Ti2VMoN2 (Imm2)
functional: TPSS
density of states within about 0.2 eV of the Fermi level: 0.709 states/eV per atom

N8Si3Zr3 (P-6), -0.8% (0001) biaxial strain
functional: DFT (PBE)
calculated band gap: 2.1 eV

WSnS4 (P3m1), on the lattice of WSnSe4
functional: rSCAN
density of states within about 0.2 eV of the Fermi level: 0.296 states/eV per atom

O2Ti (P3121), -1% (0001) biaxial strain
functional: Buckingham (force field)
volume: 21 Å³ per atom
measured: unstrained O2Ti (P42/mnm): volume 10.39 Å³/atom (diffraction)

ordered Ta0.25Nb0.75N (P-6m2), [0001] axis strained uniaxially by +1.5%
functional: DFT (PBEsol)
energy relative to the unstrained cell: 5.366 meV/atom
uniaxial stress, positive in tension: 11.12 GPa

SSeW, sheet, under an in-plane biaxial strain of +1.5%
functional: DFT (PBEsol)
remark: without LO-TO splitting
highest zone-center phonon: 413 cm⁻¹

ordered In0.25Ga0.75Te (P3m1), -1.6% (0001) biaxial strain
functional: PET-OMAD-S+D3(BJ) (machine-learned potential)
energy relative to the unstrained cell: 4.153 meV/atom
mean in-plane stress, positive in tension: -1.442 GPa

Cu2AuIn2 (P3m1), +1% biaxial strain in the (10-10) plane
functional: PET-OMAD-S (machine-learned potential)
volume: 18 Å³ per atom

CdB2ZrO6 (R-3), +1% biaxial strain in the (0001) plane
functional: rVV10
electron effective mass: 0.63 electron masses

ordered Sc0.8In0.2N (C2/m)
functional: SevenNet-l3i5 (machine-learned potential)
bulk modulus: 190 GPa

Ge2Ni2Pt4Si (Amm2), -3% (001) biaxial strain
functional: DFT (PBEsol)
density of states within about 0.2 eV of the Fermi level: 0.231 states/eV per atom
energy relative to the unstrained cell: 20.50 meV/atom
mean in-plane stress, positive in tension: -7.555 GPa

InN3Sc2 (P-3m1)
functional: SevenNet-0 (machine-learned potential)
volume: 12 Å³ per atom